Computed values

Within MACE-MPA-0+D3(BJ) (machine-learned potential), BeCd3O4 (space group P3m1) is found to have an average volume per atom of 14.0 Å3/atom.

Ge3Si (space group Cm) was studied in DFT-PBEsol, where its average volume per atom equals 22.2 Å3/atom.

Cs2AgTaS4 (space group Fddd) was studied in DFT-PBE, where its directionally averaged hole effective mass (harmonic mean) equals 1.804 m₀.

Within SevenNet-l3i5 (machine-learned potential), LiPbBr3 (space group Pm-3m) is found to have a formation energy from the elements of -0.93 eV per atom.

Within PBE0@PBE, wurtzite AlAs (using the GaAs cell parameters) is found to have a calculated min. direct gap of 3.198 eV. Experiment gives unstrained AlAs (cubic, F-43m) a smallest direct gap of 2.95 eV.

Within SCAN, CrAl3O6 (space group R3) (under 1.5 GPa) is found to have a maximum atom-resolved spin moment of 2.834 μ_B.

TaAl2 (space group P6222) (under 12 GPa) was studied in AM05, where its density of states within about 0.2 eV of the Fermi energy equals 0.669 states/eV per atom.

Ba2BiNbO6 (space group Pmm2) was studied in optB86b-vdW, where its calculated VBM–CBM gap equals 1.43 eV. Experimentally, Ba2BiNbO6 (double perovskite, R-3) has a band gap of 2.8 eV (film, 300 K, UV-vis-NIR absorption).

CsCl-type LiAu (space group Pm-3m) was studied in DFT-r2SCAN (remark: without LO-TO splitting), where its highest optical phonon frequency at Γ equals 332 cm⁻¹.

SnGeSi (space group Imm2) (ε_[100] = +2%, uniaxial) was studied in DFT-r2SCAN, where its cell parameter a equals 4.214 Å, its length of lattice vector b equals 4.161 Å, its c-axis lattice parameter equals 17.68 Å, its ρ equals 4.702 g/cc, its mean nearest-neighbour (NN) spacing equals 2.512 Å and its smallest first-neighbour distance of germanium equals 2.467 Å.

LaRh4Co3O12 (space group Im-3) was studied in PBE+U, where its maximum atom-resolved spin moment equals 2.100 μ_B.

MgSn3O4 (space group P4mm) was studied in optB88-vdW, where its directionally averaged hole effective mass (harmonic mean) equals 1.093 m₀.

In3CuSn (space group Cm) was studied in DFT-PBE, where its cell parameter a equals 5.911 Å, its length of lattice vector b equals 3.444 Å, its c-axis lattice parameter equals 12.04 Å, its ρ equals 7.228 g/cc, its mean nearest-neighbour (NN) spacing equals 2.974 Å and its β (conventional cell) equals 99.11 degrees.

GeTi3O8 (space group R3m) (+3.6% biaxial strain parallel to (0001)) was studied in DFT-PBEsol, where its average volume per atom equals 24.0 Å3/atom.

HfSiC2 (space group P63mc) was studied in HSE06@PBE, where its calculated VBM–CBM gap equals 1.75 eV.

Within PBEsol+D3, CuAu-ordered CuInSe2 (-1% biaxial strain parallel to (001)) (remark: without LO-TO splitting) is found to have a highest optical phonon frequency at Γ of 223 cm⁻¹. As measured, unstrained CuInSe2 (I-42d) has a highest zone-centre phonon of 212 cm⁻¹ (unpolarised far-infrared reflectivity).